Simulation summary

We ran DFT (PBE) on monoclinic ZrO₂ (P2₁/c) and found that its ρ_calc is 5.668 g cm⁻³, its mean distance to the closest neighbouring atom is 2.095 Å, its cell length a is 5.192 Å, its b is 5.244 Å, its c is 5.380 Å and its cell angle beta (conventional cell) is 99.66 degrees. In the lab, it shows a density of 5.82 g/cm³ (baddeleyite, mineral) and a = 5.147, b = 5.204, c = 5.313 Å (X-ray powder diffraction, on the paper's own axes).

When RuO2 (P42/mnm) (-1% uniaxial strain along [001]) is calculated with DFT (PBEsol), the density of electronic states g(E) within roughly 0.2 eV on either side of the Fermi level is 0.579 states/eV per atom, the energy relative to the unstrained structure is 1.351 meV atom⁻¹ and the axial stress under uniaxial loading (tensile positive) is -4.033 GPa.

When TaMo₂GeSi₅ (Cm) is calculated with DFT-LDA, the density of electronic states g(E) within roughly 0.2 eV on either side of the Fermi level is 0.308 states/eV per atom.

We ran hybrid DFT (HSE06) on a two-dimensional crystal of GeCrTe₃ (+1.2% biaxial strain in its plane) and found that its maximum site-projected spin moment is 3.463 Bohr magnetons.

When Ge3TiO8 (C2/m) (on the lattice of Ge3SiO8) is calculated with DFT (r2SCAN), the calculated energy gap is 2.51 eV.

We ran r2SCAN+D3(BJ) on GaSe (C2/m) and found that its ρ_calc is 4.919 g cm⁻³, its mean distance to the closest neighbouring atom is 2.451 Å, its cell length a is 10.10 Å, its b is 3.777 Å, its c is 5.476 Å and its cell angle beta (conventional cell) is 106.0 degrees. Experiment gives GaSe (hexagonal, layered) a density of 5.03 g/cm³.

When violarite (FeNi₂S₄) (+0.75% biaxial strain in the (111) plane) is calculated with DFT (PBEsol), the cell length a is 9.265 Å, the ρ_calc is 5.036 g cm⁻³, the mean distance to the closest neighbouring atom is 2.140 Å, the minimum first-shell distance around Fe is 2.087 Å, the maximum first-shell Fe–neighbour separation r_max is 2.089 Å and the lattice strain perpendicular to the (111) planes is -0.817 %. Experiment gives unstrained FeNi2S4 (violarite, Fd-3m) a = 9.465 Å (powder X-ray diffraction). Experiment gives unstrained FeNi2S4 (violarite, Fd-3m) a density of 4.79 g/cm³ (calculated from cell constant and ideal composition, X-ray cell).

We ran DFT (PBE) on LuSi2 (P6/mmm) (+1.5% biaxial strain in the (0001) plane, other dimensions held) (remark: without LO-TO splitting) and found that its highest-frequency Γ mode without LO–TO splitting is 367 cm^-1.

When InGa₂As₂Sb (Imm2) (+2% biaxial strain in the (001) plane) is calculated with DFT (PBEsol), the lowest optical-branch frequency at the BZ center (negative for an imaginary mode) is 46.51 cm^-1.

We ran DFT (PBEsol) on Ti₈CN₇ (Cmmm) (+1% biaxial strain in the (001) plane) and found that its density of electronic states g(E) within roughly 0.4 eV on either side of the Fermi level is 0.397 states/eV per atom.

When LuYAl₂O₆ (R32) (+2% biaxial strain in the (0001) plane) is calculated with DFT (PBE), the hole effective mass (harmonic mean over directions) is 0.885 m0 and the direction-averaged in-plane stress σip (positive for tension) is 9.152 GPa.

When AlB₃N₄ (Imm2) (at 3 GPa) is calculated with GFN1-xTB (tight binding) (remark: doubtful: it relaxed to a cell whose proportions differ from the given one's by over 8%), the V/N is 10.0 Å³ per atom.

When WCr₃O₁₂ (Pm) is calculated with rVV10, the formation energy per atom is -1.83 eV atom⁻¹.

We ran DFT (PBE) on NbMo₃N₄ (P6̄m2) (P-6m2 order with 12% unlike pairs) and found that its cell length a is 2.879 Å, its c is 22.90 Å, its ρ_calc is 8.823 g cm⁻³ and its mean distance to the closest neighbouring atom is 2.189 Å.

We ran DFT (PBE) on IrCoNiSi₆ (I4mm) and found that its V/N is 13.9 Å³ per atom.

When CrNbS4 (P-6m2) is calculated with rVV10 (remark: doubtful), the second-order elastic constant C33 is 57.83 GPa, the second-order elastic constant C44 is 7.95 GPa and the polycrystalline Poisson's ratio ν (Hill average) is 0.290.

When Pb₃HfZr₂O₉ (Cmmm) is calculated with SCAN (remark: doubtful), the me* is 0.31 m0.

We ran DFT (PBE) on KRbSn2O3 (R-3m) (+1.6% biaxial strain in the (0001) plane) and found that its calculated lowest direct band-gap energy E_dir is 1.001 eV.

We ran PBE+D3(BJ) on Mg2PBr (R3m) (on the lattice of Mg2AsBr) and found that its second-order elastic constant C33 is 28.48 GPa, its second-order elastic constant C44 is 9.27 GPa, its polycrystalline Poisson's ratio ν (Hill average) is 0.291, its longitudinal sound speed in the polycrystalline material is 4.114 km/s, its transverse sound velocity vt of the polycrystalline aggregate is 2.235 km/s and its Debye temperature ΘD from the average sound velocity is 244.7 K.

We ran DFT (PBEsol) on MgAg (R-3m) (-4.5% biaxial strain in the (0001) plane) and found that its V/N is 17.0 Å³ per atom. Experimentally, unstrained MgAg (Pm-3m) has a volume of 17.64 Å³/atom (diffraction).

We ran PET-OMAD-S+D3(BJ) (machine-learned potential) on In₂Al₄AsPSb₄ (P3m1) and found that its incompressibility is 56 GPa.

When ordered W₀.₇₅Mo₀.₂₅S₂ (P6̄m2) (-1.5% biaxial strain in the (0001) plane) is calculated with PBE+D3(BJ), the static dielectric constant ε0 is 11.9.

When ReP2 (P63/mmc) is calculated with DFT (PBEsol), the out-of-plane (c-axis) ρλ product is 8.618 10⁻¹⁶ Ω m².

When BaNi₂As₂ (C2/m) (+1% biaxial strain in the (001) plane) is calculated with DFT (PBE), the V/N is 20.7 Å³ per atom.

We ran SCAN on W₃VO₈ (C2/m) (remark: doubtful: it includes the strain energy of another functional's geometry) and found that its formation energy per atom is -2.15 eV atom⁻¹.

When monoclinic Cr₃Se₄ (C2/m) (-2% uniaxial strain along [010]) is calculated with DFT (PBE), the V/N is 19.8 Å³ per atom.

When CdCo₃O₄ (P4̄m2) is calculated with PET-OMat-S (machine-learned potential) (remark: not the ground state), the second-order elastic constant C44 is 40.88 GPa.

When NbCo₂Ru (P4/mmm) is calculated with DFT (PBEsol), the density of electronic states g(E) within roughly 0.2 eV on either side of the Fermi level is 1.033 states/eV per atom, the mean magnitude of the group velocity on the Fermi surface is 3.310 10⁵ m/s, the arithmetic mean of the Voigt and Reuss shear moduli is 136.2 GPa, the E_VRH is 350.3 GPa, the second-order elastic constant C11 is 388.8 GPa and the second-order elastic constant C12 is 240.4 GPa.

When Cd4Se3S (P-43m) is calculated with DFT (PBE), the calculated lowest direct band-gap energy E_dir is 0.724 eV.

We ran PET-OMat-S (machine-learned potential) on MgMnZnN₃ (Cc) and found that its formation energy per atom is -0.35 eV atom⁻¹.

We ran DFT (PBEsol) on Ge₂InSb₃Te₄Se₄ (Cm) and found that its average nearest-neighbor distance at the 6-coordinate In site is 2.992 Å.

When PtNi2 (Cmcm) is calculated with WC, the calculated energy gap is 0.00 eV.